Simulation summary

r2SCAN gives ordered PtS0.5Se0.5 (#115) (remark: without LO-TO splitting) a highest zone-center phonon frequency of 426 cm⁻¹.
PET-OMAD-S+D3(BJ) (machine-learned potential) gives Co1 H6 Lu1 (#166) (+0.75% biaxial strain parallel to (0001)) a volume of 6.7 Å³ per atom.
PBEsol gives O4 V1 Y1 (#141) an elastic constant C44 of 45.88 GPa, a highest zone-centre vibration of the computed cell of 899.5 cm⁻¹, a Poisson's ratio (Hill average) of 0.337, a longitudinal speed of sound in a polycrystal of 6.925 km/s, a transverse speed of sound in a polycrystal of 3.438 km/s and an elastic Debye temperature of 486.6 K. Measurements on it find a C44 of 48.2 GPa (zircon, 300 K, ultrasonic). Measurements on O4 V1 Y1 (I41/amd) find a Poisson's ratio of 0.33 (single crystal, Nd-doped).
r2SCAN predicts that Au5 Pt1 (#12) (pressure: 12 GPa) has a lattice constant a of 9.398 Å, a lattice constant b of 2.859 Å, a lattice constant c of 7.942 Å, a density of 20.27 g/cm³, a mean distance to the nearest neighbour of 2.808 Å and a shortest distance from Pt to its first shell of neighbours of 2.799 Å.